{"compound": "cadmium zirconate", "space_group": "R3c", "method": "PBEsol", "atomic volume [Å3/atom]": 12.8}
{"compound": "Na2AlBC2", "space_group": "P-6m2", "method": "LAK", "atomic volume [Å3/atom]": 12.4}
{"compound": "rutile-type ruthenium dioxide", "system": "at 4.5 GPa", "measured": "RuO2 (P42/mnm) at ambient pressure: volume 10.46 Å³/atom (diffraction)", "method": "PBEsol", "atomic volume [Å3/atom]": 10.1}
{"compound": "AlB5As6", "space_group": "Amm2", "system": "at 2 GPa", "method": "GFN1-xTB (tight binding)", "atomic volume [Å3/atom]": 16.4}
{"compound": "TiO2", "space_group": "P6222", "system": "at 6 GPa", "measured": "TiO2 (P42/mnm) at ambient pressure: volume 10.41 Å³/atom (diffraction)", "method": "LDA", "atomic volume [Å3/atom]": 17.7}
{"compound": "Co6HfZr2Si6", "space_group": "C2/m", "system": "-1.5% uniaxial strain along [100]", "method": "PBE", "atomic volume [Å3/atom]": 13.4}
{"compound": "SnPtS4", "space_group": "P2/m", "method": "PBE+D3(BJ)", "atomic volume [Å3/atom]": 20.0}
{"compound": "In2Ga4P3As3", "space_group": "P3m1", "method": "PET-OMat-S (machine-learned potential)", "atomic volume [Å3/atom]": 24.2}